Computed values

formula & symmetry & functional & result & experimental value \\
\hline
orthorhombic Cs$_{2}$CdTe$_{2}$ & Ibam & Boltzmann equation in r2SCAN & fraction of the phonon thermal conductivity carried by interband tunneling at room temperature (r2SCAN BTE) 12.89 %; κ$_{L}$ anisotropy (max/min) at room temperature from the r²SCAN phonon BTE 2.23; worst-direction phonon thermal conductivity k$_{ph}$ at room temperature (Boltzmann transport, r2SCAN) 0.36 W/m·K; mean phonon Γ/ω at room temperature (r2SCAN BTE) 3.98 %; average lattice thermal conductivity at room temperature (r2SCAN) 0.534 W/m·K & - \\
orthorhombic LiGaTeS & I2$_{1}$2$_{1}$2$_{1}$ & Boltzmann equation in r2SCAN+rVV10 & fraction of the phonon thermal conductivity carried by interband tunneling at room temperature (r2SCAN BTE) 1.82 %; κ$_{L}$ anisotropy (max/min) at room temperature from the r²SCAN phonon BTE 1.21; worst-direction phonon thermal conductivity k$_{ph}$ at room temperature (Boltzmann transport, r2SCAN) 4.71 W/m·K; mean phonon Γ/ω at room temperature (r2SCAN BTE) 1.43 %; average κ$_{L}$ at room temperature (BTE, r2SCAN) 5.18 W/m·K & - \\
rhombohedral La$_{6}$MoO$_{12}$ & R$\bar{3}$ & Boltzmann equation in r2SCAN & fraction of the phonon thermal conductivity carried by interband tunneling at room temperature (r2SCAN BTE) 14.00 %; κ$_{L}$ anisotropy (max/min) at room temperature from the r²SCAN phonon BTE 1.32; worst-direction phonon thermal conductivity k$_{ph}$ at room temperature (Boltzmann transport, r2SCAN) 2.81 W/m·K; mean phonon Γ/ω at room temperature (r2SCAN BTE) 3.30 %; average lattice thermal conductivity at room temperature (r2SCAN) 3.1 W/m·K & - \\
Ba2BiH & P4/nmm & Boltzmann equation in r2SCAN & fraction of the phonon thermal conductivity carried by interband tunneling at room temperature (r2SCAN BTE) 3.67 %; κ$_{L}$ anisotropy (max/min) at room temperature from the r²SCAN phonon BTE 1.43; worst-direction phonon thermal conductivity k$_{ph}$ at room temperature (Boltzmann transport, r2SCAN) 1.36 W/m·K; mean phonon Γ/ω at room temperature (r2SCAN BTE) 3.65 %; average lattice thermal conductivity at room temperature (r2SCAN) 1.75 W/m·K & - \\
monoclinic Na$_{2}$Y$_{2}$O(BO$_{3}$)$_{2}$ & P2$_{1}$/c & Boltzmann equation in r2SCAN & fraction of the phonon thermal conductivity carried by interband tunneling at room temperature (r2SCAN BTE) 43.11 %; worst-direction phonon thermal conductivity k$_{ph}$ at room temperature (Boltzmann transport, r2SCAN) 1.21 W/m·K; mean phonon Γ/ω at room temperature (r2SCAN BTE) 3.80 % & - \\
half-Heusler ThRhSb & - & Boltzmann equation in r2SCAN & fraction of the phonon thermal conductivity carried by interband tunneling at room temperature (r2SCAN BTE) 2.55 %; κ$_{L}$ anisotropy (max/min) at room temperature from the r²SCAN phonon BTE 1.00; worst-direction phonon thermal conductivity k$_{ph}$ at room temperature (Boltzmann transport, r2SCAN) 3.80 W/m·K; mean phonon Γ/ω at room temperature (r2SCAN BTE) 1.54 %; average lattice thermal conductivity at room temperature (r2SCAN) 3.8 W/m·K & - \\
cubic Na$_{3}$TeF & Pm$\bar{3}$m & Boltzmann equation in r2SCAN & fraction of the phonon thermal conductivity carried by interband tunneling at room temperature (r2SCAN BTE) 12.40 %; κ$_{L}$ anisotropy (max/min) at room temperature from the r²SCAN phonon BTE 1.00; worst-direction phonon thermal conductivity k$_{ph}$ at room temperature (Boltzmann transport, r2SCAN) 1.77 W/m·K; mean phonon Γ/ω at room temperature (r2SCAN BTE) 4.96 %; average lattice thermal conductivity at room temperature (r2SCAN) 1.77 W/m·K & - \\
rhombohedral Al$_{2}$AsP & R3m & Boltzmann equation in r2SCAN & fraction of the phonon thermal conductivity carried by interband tunneling at room temperature (r2SCAN BTE) 0.15 %; κ$_{L}$ anisotropy (max/min) at room temperature from the r²SCAN phonon BTE 1.39; worst-direction phonon thermal conductivity k$_{ph}$ at room temperature (Boltzmann transport, r2SCAN) 49.90 W/m·K; mean phonon Γ/ω at room temperature (r2SCAN BTE) 0.33 %; average lattice thermal conductivity at room temperature (r2SCAN) 62.8 W/m·K & - \\
MgScAlO4 & R3m & Boltzmann equation in r2SCAN & fraction of the phonon thermal conductivity carried by interband tunneling at room temperature (r2SCAN BTE) 1.47 %; κ$_{L}$ anisotropy (max/min) at room temperature from the r²SCAN phonon BTE 1.44; worst-direction phonon thermal conductivity k$_{ph}$ at room temperature (Boltzmann transport, r2SCAN) 18.04 W/m·K; mean phonon Γ/ω at room temperature (r2SCAN BTE) 1.43 %; average lattice thermal conductivity at room temperature (r2SCAN) 23.31 W/m·K & MgScAlO4 (R-3m): thermal conductivity 4.2 W/(m K) (295 K, laser flash) \\
orthorhombic GeSe & Cmcm & Boltzmann equation in r2SCAN+D4 & fraction of the phonon thermal conductivity carried by interband tunneling at room temperature (r2SCAN BTE) 1.40 %; mean phonon Γ/ω at room temperature (r2SCAN BTE) 1.66 % & - \\
orthorhombic Nd$_{3}$GaTe$_{2}$ & Immm & Boltzmann equation in r2SCAN & fraction of the phonon thermal conductivity carried by interband tunneling at room temperature (r2SCAN BTE) 1.96 %; mean phonon Γ/ω at room temperature (r2SCAN BTE) 0.60 % & - \\
Cu2ZnSiTe2Se2 & C2 & Boltzmann equation in r2SCAN & fraction of the phonon thermal conductivity carried by interband tunneling at room temperature (r2SCAN BTE) 1.43 %; κ$_{L}$ anisotropy (max/min) at room temperature from the r²SCAN phonon BTE 1.17; worst-direction phonon thermal conductivity k$_{ph}$ at room temperature (Boltzmann transport, r2SCAN) 5.19 W/m·K; mean phonon Γ/ω at room temperature (r2SCAN BTE) 1.67 %; average κ$_{L}$ at room temperature (BTE, r2SCAN) 5.75 W/m·K & - \\